First-principles data

Q: What does r²SCAN give for Ag4Bi (C2/m)?
A: The volume is 20 Å³/atom.

Q: What does r²SCAN give for HgPb3Se2Te2 (Cmmm) (+1.2% biaxial strain in the (010) plane)?
A: The lattice constant a is 8.840 Å, the lattice constant b is 12.95 Å, the lattice constant c is 4.405 Å, the density is 8.139 g/cm³, the mean distance to the nearest neighbour is 3.062 Å and the shortest distance from Te to its first shell of neighbours is 2.993 Å.

Task: estimate the SevenNet-0 (machine-learned potential) result for rhombohedral CuCr₂SnO₆ (copper chromium tin oxide) (R3) (remark: without LO-TO splitting).
Answer: highest zone-center phonon frequency 563 cm-1

Q: What does SevenNet-0 (machine-learned potential) give for ScInSe2 (R-3m) (on the lattice of DyInSe2)?
A: The shear modulus (Hill average) is 14.61 GPa, the Young's modulus (Hill average) is 37.66 GPa, the elastic constant C11 is 51.24 GPa, the elastic constant C12 is 15.46 GPa, the elastic constant C13 is 19.09 GPa and the elastic constant C33 is 58.17 GPa.

Q: What does HSE06 give for tetragonal Sc₂TiNbGe₂ (scandium titanium niobium germanide) (P4̄m2) (biaxial ε_∥ = +3%, (001) plane)?
A: The density of states within about 0.2 eV of the Fermi level is 0.375 states/eV per atom.

Task: estimate the r2SCAN50 result for orthorhombic K₂CdGe (potassium cadmium germanide) (Cmcm) (at a pressure of 2 GPa).
Answer: calculated band gap 2.0 eV

Q: What does HSE06 give for Ta8Ru3Cu5 (P4mm)?
A: The calculated band gap is 0.0 eV.

Task: estimate the r²SCAN result for monoclinic Sc₄SSe₅ (C2/m) (+1.6% [100] uniaxial strain).
Answer: volume 24 Å³/atom

Q: What does LDA give for trigonal TiMo₃S₂Te₆ (P3m1)?
A: The density of states within about 0.4 eV of the Fermi level is 0.331 states/eV per atom.

Q: What does PBEsol give for orthorhombic intermetallic Ru₄Cu₃Ag₂ (Imm2) (at a pressure of 6 GPa)?
A: The density of states within about 0.2 eV of the Fermi level is 0.898 states/eV per atom.

Task: estimate the r²SCAN result for monoclinic NaTiSe₄ (sodium titanium selenide) (P2₁/c).
Answer: volume 25 Å³/atom
Experiment gives it a volume of 23.86 Å³/atom (diffraction).

Task: estimate the HSE06 result for tetragonal intermetallic ErZrBi (P4/nmm) (at a pressure of 3 GPa).
Answer: net magnetic moment 0.8 μB/atom

Task: estimate the MACE-MPA-0 (machine-learned potential) result for cubic MoSi (molybdenum silicide) (P2₁3).
Answer: shear modulus (Hill average) 83.47 GPa, Young's modulus (Hill average) 221.2 GPa, elastic constant C11 328.0 GPa, elastic constant C12 152.5 GPa, elastic constant C44 80.74 GPa and Poisson's ratio (Hill average) 0.325

Task: estimate the r²SCAN result for In8AlGaAs10 (Cm) (-1% uniaxial strain along [010]).
Answer: energy relative to the unstrained cell 0.759 meV/atom and uniaxial stress, positive in tension -0.869 GPa

Q: What does r²SCAN give for wurtzite ZnS (P63mc) (+3% biaxial strain in the (11-20) plane)?
A: The volume is 20 Å³/atom.
Experimentally, unstrained ZnS (P63mc) has a volume of 19.81 Å³/atom (diffraction).

Q: What does HSE06 give for delafossite ScCuO₂ (R3̄m) (+4.5% biaxial strain in (0001), no Poisson relaxation)?
A: The mean distance to the nearest neighbour is 1.942 Å, the shortest distance from Sc to its first shell of neighbours is 2.185 Å and the longest distance from Sc to its first shell of neighbours is 2.185 Å.